Simulation summary

VNiBe2 (space group Fm-3m) by PBEsol => formation energy per atom -0.1 eV per atom
rhombohedral magnesium tin nitride (space group R$\bar{3}$m, no. 166) by r2SCAN => cell volume per atom 11 Å³/atom
orthorhombic Cu$_6$TiSi$_2$S$_9$ (space group Imm2, no. 44) by r²SCANh => crystal density 4.01 g/cm³
tetragonal Ti$_3$In (space group I4/mmm, no. 139) by r2SCAN => magnetic moment 0.0 Bohr magnetons per atom
orthorhombic lithium phosphate (space group Cmcm, no. 63), spin-restricted by r²SCAN+rVV10 => cell volume per atom 10 Å³/atom; vs observed: Li3PO4 (Pnma): volume = 9.83 Å³/atom (diffraction)
CoSbS (space group Pca21) by r²SCAN+rVV10 => crystal density 7.17 g/cm³, crystal binding energy relative to isolated atoms 4.00 eV per atom; vs observed: density = 7.02 g/cm³ (willyamite)
monoclinic FeCo$_2$Ni$_3$Pt$_3$ (space group C2, no. 5), transition: Curie by r²SCAN linear response => mean-field Curie temperature from linear-response theory 1398 K, θ$_{CW}$ (linear response) 1361 K, energy width of the spin-wave dispersion from a linear-response (LR) calculation 310 meV, linear-response spin-wave stiffness constant 686 meV Å²
AlGe2Te (space group P-3m1) by r²SCAN+rVV10 => crystal density 4.66 g/cm³, decomposition energy ΔE$_d$ (compound minus competing phases) 0 meV/atom, crystal binding energy relative to isolated atoms 3.84 eV per atom
sulvanite (Cu$_3$VS$_4$), temperature: 300 by r2SCAN => phonon thermal conductivity κ$_{ph}$ in the direction where it is highest, from the Boltzmann equation with r2SCAN at 300 K 8.72 W/m·K, mean κ$_{lat}$ at 300 K with no phonon–isotope scattering (r2SCAN phonon BTE) 8.81 W/m·K, 4ph scattering rate Γ$_{4ph}$ normalised by the total rate for heat-carrying modes at 300 K (BTE with r2SCAN force constants) 12.1 %, Λ$_{50}$ at 300 K (phonon BTE, r2SCAN) 116.7 nm, aa component of the lattice thermal conductivity tensor at 300 K (BTE with r2SCAN force constants) 8.72 W/m·K, lattice thermal cond. κ$_{latt}$ ∥ b (T = 300 K, r2SCAN, Boltzmann eq.) 8.72 W/m·K
rhombohedral CoBO$_3$ (space group R$\bar{3}$c, no. 167) by r²SCANh => formation energy per atom -2.0 eV per atom
trigonal Ca$_4$Nb$_2$O$_9$ (space group P3c1, no. 158) by HSE06 => calculated min. direct gap 5.10 eV
WCoB (space group Pnma), gap: HSE06, wavelength: 365, period: 100, width: 30, height: 150 by PBEsol, with independent particles => refractive index n of the film at 365 nm 3.19, imaginary part of the film's refractive index at 365 nm 3.06
monoclinic BeB$_4$S$_7$ (space group Cc, no. 9) by r2SCAN => formation energy per atom -0.6 eV per atom
orthorhombic nickel monophosphide (space group Pbca, no. 61) by phonons alone in r²SCAN, at 300 K => electronic mean free path ℓ at T = 300 K calculated with r²SCAN 7.2 nm
MoF3 (space group R-3c), temperature: 300 by Boltzmann equation in r²SCAN+U => mean phonon Γ/ω (r2SCAN+U, 300 K) 2.4 %, proportion of κ$_{lat}$ due to intermode phonon tunnelling at 300 K (Boltzmann transport, r²SCAN+U) 4.47 %
tetragonal CaThV$_2$O$_8$ (space group I$\bar{4}$, no. 82) by r²SCAN+U => rigidity modulus 53 GPa, tensile modulus 139 GPa
trigonal PdPt$_4$Ga$_{12}$ (space group P$\bar{3}$m1, no. 164) by r2SCAN => magnetic moment 0.0 Bohr magnetons per atom
FeOF (space group Pmn21), temperature: 300, grain: 50 by Boltzmann equation in r²SCAN+U (remark: without scattering by spins) => average lattice thermal conductivity at 300 K from the Boltzmann transport equation with r2SCAN+U 7.38 W/m·K, smallest principal value of the lattice thermal conductivity tensor at 300 K from the Boltzmann transport equation with r²SCAN+U 5.63 W/m·K, r2SCAN+U Boltzmann-transport phonon thermal conductivity anisotropy factor (highest/lowest direction) at T = 300 K 1.71, mean phonon thermal conductivity κ$_{ph}$ at 300 K and 50 nm grain size calculated using r2SCAN with a Hubbard U correction 5.3 W/m·K
monoclinic NaAg$_3$Bi$_2$Ni$_4$V$_6$O$_{24}$ (space group C2/c, no. 15) by r²SCAN+U => cell volume per atom 12 Å³/atom
orthorhombic Ba$_2$CaLa$_2$Ce$_3$O$_{12}$ (space group Amm2, no. 38) by r2SCAN => formation energy per atom -3.5 eV per atom
hexagonal Na$_6$ZnO$_4$ (space group P6$_3$mc, no. 186) by r2SCAN => decomposition energy ΔE$_d$ (compound minus competing phases) -7 meV/atom
monoclinic La$_9$BiP$_6$S$_2$(11$\bar{6}$) surface (space group P2/m, no. 10) by r2SCAN => WF 3.0 eV
orthorhombic chromium trioxide(011) surface (space group Pnma, no. 62), spin-restricted by r²SCAN+rVV10 => specific surface energy 0.3 J/m^2
monoclinic SmRh$_3$O$_6$ (space group C2/m, no. 12) by HSE06 (remark: 4f levels left out) => calculated min. direct gap 3.44 eV